First-principles data

Formula & Symmetry & Case & Method & Remark & Volume [Å³/atom] & expt. \\
\hline
MnPS3 & C2/m & -1.5% biaxial strain in the (001) plane & rev-vdW-DF2 & - & 19 & - \\
hexagonal cadmium(II) selenide & - & +0.8% biaxial strain in the (11-20) plane & bond-order (force field) & - & 28 & unstrained CdSe (P63mc): volume 28.05 Å³/atom (diffraction) \\
Ta4HfC5 & C2/m & - & DFT (PBEsol) & - & 11 & - \\
Ag1 Al1 C2 Mn6 & #123 & - & DFT (r2SCAN) & doubtful & 13 & - \\
Ge1 Si5 & #156 & +1% biaxial strain in the (0001) plane & GFN1-xTB (tight binding) & - & 23 & - \\
Ag1 Ge1 Li1 S3 & #4 & +1% biaxial strain in the (001) plane & revPBE+D3(BJ) & - & 20 & - \\
B2 C2 Cd3 Si3 & #187 & - & DFT (PBE) & - & 15 & - \\
YAl3N4 & Cmmm & -1.5% biaxial strain in the (001) plane & MACE-MPA-0+D3(BJ) (machine-learned potential) & - & 10 & - \\
Al2 As1 Ga2 P3 & #38 & - & PBEsol+D3 & - & 21 & - \\
S4 Ti1 Zr1 & #164 & +1% biaxial strain in the (0001) plane & DFT-LDA & - & 20 & - \\
Mo3Fe3Sn2 & Amm2 & +2.4% uniaxial strain along [001] & DFT (PBEsol) & - & 15 & - \\
C1 N4 Ti4 V1 & #160 & +0.75% biaxial strain in the (0001) plane & GFN1-xTB (tight binding) & - & 9 & - \\